fluorite-type SiO2 (Fm-3m)
functional: BLYP
volume: 8 Å^3/atom
expt.: SiO2 (P3121): volume = 12.58 Å³/atom (diffraction)

GeSiSb2 (R3m)
functional: SCAN
calculated band gap: 0.0 eV